When Pt6ZnSb in P4/mmm is calculated with PET-OMat-S (machine-learned potential), the volume per atom is 16.0 Å^3/atom.
When Mg4Se2I3Br in Cm, monoclinic is calculated with PBEsol+D3, the volume per atom is 26.3 Å^3/atom.
When tetragonal calcium titanate is calculated with r²SCAN, the volume per atom is 11.2 Å^3/atom. Measurements on CaTiO3 (I4/mcm) find a volume of 11.76 Å³/atom (298 K, diffraction).
We ran MACE-MPA-0 (machine-learned potential) on CdH12TeO9 in R3 and found that its volume per atom is 9.8 Å^3/atom.